{"compound": "vacancy-ordered double perovskite Cs2TiCl6", "system": "+0.8% biaxial strain in the (001) plane", "expt.": "unstrained Cs2TiCl6 (Fm-3m): volume = 29.64 Å³/atom (diffraction)", "method": "GGA-PBEsol", "volume [Å³/atom]": 29.5}
{"compound": "CaMg2N2", "space_group": "No. 164", "system": "-2.4% biaxial strain in the (0001) plane", "expt.": "unstrained CaMg2N2 (P-3m1): a = 3.54, c = 6.091 Å", "method": "GGA-PBEsol", "lattice constant a [Å]": 3.441, "lattice constant c [Å]": 6.140, "density [g/cm³]": 3.077, "mean distance to the nearest neighbour [Å]": 2.168, "shortest distance from Ca to its first shell of neighbours [Å]": 2.558, "longest distance from Ca to its first shell of neighbours [Å]": 2.558}
{"compound": "Zr2NbCN2", "space_group": "No. 164", "method": "r²SCAN", "volume [Å³/atom]": 11.9}
{"compound": "B3 ZnO", "expt.": "ZnO (P63mc): volume = 11.90 Å³/atom (293 K, diffraction)", "method": "PBE+D3", "volume [Å³/atom]": 12.3}